First-principles data

compound & functional & result & expt. \\
\hline
CdI2-type hafnium diselenide & PBE+D3(BJ) & computed smallest direct gap 1.379 eV & smallest direct gap 2.02 eV (1T, reflectivity) \\
hawleyite (cadmium sulfide) & PBEsol & lattice constant a 5.833 Å; density 4.836 g/cm³; mean distance to the nearest neighbour 2.526 Å & a = 5.825 Å (cubic, 300 K), density 4.82 g/cm³ (cubic) \\